{"formula": "TcRh", "sg": "Pmma", "xc": "DFT-r2SCAN", "net magnetic moment [μB/atom]": 0.00}
{"formula": "YSbO3", "sg": "R-3", "case": "(0001) surface", "xc": "DFT-r2SCAN", "surface energy [J/m2]": 0.07}
{"formula": "SrNd2B15H2", "sg": "P4/mmm", "xc": "DFT-r2SCAN", "remark": "4f moments left out", "net magnetic moment [μB/atom]": 0.00}
{"formula": "Sc5Sb4Se", "sg": "No. 87", "xc": "Meep, on r²SCAN", "wire-grid extinction ratio at 365 nm [dB]": 28.3, "wire-grid transmittance at 365 nm [%]": 65}
{"formula": "ScIrGa", "sg": "No. 63", "xc": "DFT-r2SCAN", "net magnetic moment [μB/atom]": 0.00}
{"formula": "orthorhombic-I hafnium(IV) oxide", "sg": "No. 61", "xc": "DFT-r2SCAN", "bulk modulus [GPa]": 240, "lab value": "bulk modulus = 220 GPa (at room temperature, by x-ray diffraction under pressure)"}
{"formula": "CuGa6AsS5", "sg": "No. 157", "xc": "DFT-r2SCAN", "volume [Å³/atom]": 22.3}
{"formula": "IrPdPt", "sg": "No. 164", "xc": "r²SCAN+rVV10", "net magnetic moment [μB/atom]": 0.00}
{"formula": "AgBi(CO3)2", "sg": "No. 160", "xc": "DFT-HSE06", "theoretical least direct gap [eV]": 3.96}
{"formula": "Ta3B2C", "sg": "No. 65", "xc": "DFT-r2SCAN", "net magnetic moment [μB/atom]": 0.00}
{"formula": "CaV6O16", "sg": "No. 6", "case": "temperature: 300", "xc": "Boltzmann equation in r²SCAN", "mean lattice thermal conductivity at 300 K by the Boltzmann equation in r2SCAN [W/(m K)]": 3.24, "lattice thermal conductivity in its worst direction at 300 K by the Boltzmann equation in r2SCAN [W/(m K)]": 1.12, "ratio of the best direction's lattice thermal conductivity to the worst's at 300 K by the Boltzmann equation in r2SCAN": 6.06, "mean width of the phonons, as a share of their frequency, at 300 K by the Boltzmann equation in r2SCAN [%]": 3.16, "share of the lattice thermal conductivity that is tunnelling between modes at 300 K by the Boltzmann equation in r2SCAN [%]": 17.67}
{"formula": "zinc carbodiimide (ZnCN2)", "sg": "No. 122", "xc": "r²SCAN+rVV10", "formation energy [eV/atom]": -0.17}
{"formula": "Be3AlN3", "sg": "No. 194", "case": "temperature: 300, grain: 20", "xc": "DFT-r2SCAN", "lattice thermal conductivity along c at 300 K by the Boltzmann equation in r2SCAN [W/(m K)]": 16.95}
{"formula": "SnSiSe4", "sg": "I-4", "xc": "TASK", "theoretical excess of the least direct gap over the band gap in TASK [eV]": 0.16}
{"formula": "CsLiZn2Br6", "sg": "No. 1", "xc": "r²SCAN+rVV10", "formation energy [eV/atom]": -1.40}
{"formula": "Zr5ReOs4", "sg": "No. 166", "xc": "DFT-r2SCAN", "phonon-limited resistivity at 300 K along the best direction in r2SCAN [μΩ cm]": 3.13, "ratio of the highest to the lowest resistivity by direction in r2SCAN": 1.12, "phonon-limited resistivity at 77 K by Ziman's formula in r2SCAN [μΩ cm]": 0.47, "rise of the phonon-limited resistivity with temperature at 300 K in r2SCAN [% per K]": 0.366, "Drude lifetime of the electrons at 300 K in r2SCAN [fs]": 52.6, "plasma energy in r2SCAN [eV]": 5.36}
{"formula": "Dy6ErS8", "sg": "No. 225", "xc": "DFT-r2SCAN", "density [g/cm³]": 7.01, "energy above competing phases [meV/atom]": -4, "states at Fermi level [per eV per atom]": 0.30}
{"formula": "Mg2Zn5Al2O14H14Br4Cl2F4", "sg": "No. 2", "xc": "r²SCAN+rVV10", "shear modulus [GPa]": 13, "Young's modulus [GPa]": 34}
{"formula": "Sr4Ge3N2", "sg": "P21/m", "case": "(10-2) surface", "xc": "r²SCAN+rVV10", "surface energy [J/m2]": 0.92}
{"formula": "SnO", "sg": "P31c", "case": "(11-22) surface", "xc": "r²SCAN+rVV10", "surface energy [J/m2]": 0.54}
{"formula": "LuY2Au6", "sg": "No. 139", "xc": "DFT-r2SCAN", "spin polarisation of the current, negative for the minority spin [%]": 0.00, "lowest plasma frequency of any direction [eV]": 4.70, "highest plasma frequency of any direction [eV]": 4.84, "resistivity times mean free path [10⁻¹⁶ Ω m²]": 16.5, "resistivity times mean free path, along the best axis [10⁻¹⁶ Ω m²]": 15.2, "resistivity times mean free path, along the worst axis [10⁻¹⁶ Ω m²]": 17.3}
{"formula": "Pb2Si3O6(TeO3)2", "sg": "No. 198", "case": "temperature: 300", "xc": "DFT-r2SCAN", "lattice thermal conductivity along c at 300 K by the Boltzmann equation in r2SCAN [W/(m K)]": 1.64}
{"formula": "Zr5Si3O", "sg": "No. 193", "xc": "r²SCAN, with independent particles", "film's extinction coefficient k at 193 nm": 2.27, "film's refractive index n at 193 nm": 2.04, "thickness for an optical density of 3 at 193 nm [nm]": 46}
{"formula": "GaHfNbO6", "sg": "No. 102", "xc": "DFT-HSE06", "net magnetic moment [μB/atom]": 0.00}
{"formula": "V2SiS4", "sg": "Fd-3m", "xc": "r²SCAN+rVV10", "largest atomic moment [μB]": 2.20, "magnetisation [T]": 0.00, "lead of parallel spins over the best other order [meV per magnetic atom]": -195}
{"formula": "ScZr3C3O", "sg": "No. 123", "xc": "DFT-r2SCAN", "shear modulus [GPa]": 168, "Young's modulus [GPa]": 401}
{"formula": "Sc3Pt4Zn", "sg": "No. 123", "xc": "DFT-r2SCAN", "net magnetic moment [μB/atom]": 0.00}
{"formula": "Au3InO6", "sg": "C2/m", "xc": "DFT-r2SCAN", "volume [Å³/atom]": 13.7}
{"formula": "NaNdF4", "sg": "No. 143", "xc": "DFT-HSE06", "remark": "4f levels left out", "theoretical band gap [eV]": 9.65}
{"formula": "Pd6ThO8", "sg": "No. 225", "xc": "SCAN", "volume [Å³/atom]": 15.2}
{"formula": "SrZnSiS4", "sg": "P31", "xc": "r²SCAN+rVV10", "lowest optical vibration at Γ [cm⁻¹]": 53, "highest vibration at Γ, with the longitudinal shift [cm⁻¹]": 559, "mean frequency of the polar vibrations [cm⁻¹]": 164}
{"formula": "LaAl2Si2", "sg": "No. 164", "xc": "DFT-r2SCAN", "shear modulus [GPa]": 44, "Young's modulus [GPa]": 110}